Calculated properties

- SeTe3W2 (P3m1), (0001)-plane biaxial strain: -0.8%: HSE06@PBE calculated smallest direct gap 1.595 eV
- vacancy-ordered double perovskite Cl6Cs2Te, under 3 GPa pressure: DFT-PBEsol (remark: without LO-TO splitting) highest zone-center phonon frequency 299 cm⁻¹ [measured: Cl6Cs2Te (Fm-3m) at ambient pressure: highest zone-centre phonon = 286 cm⁻¹ (powder, Raman)]
- MoReS4 (P-6m2): DFT-r2SCAN density of states within about 0.2 eV of the Fermi level 0.394 states/eV per atom, spin polarisation near the Fermi level 62.66 %, largest spin moment on one atom 0.784 μB
- LiNbO3 (Pna21), (001)-plane biaxial strain: +1.2%: RPBE (remark: doubtful: it includes the strain energy of another functional's geometry) energy relative to the unstrained cell -4.914 meV/atom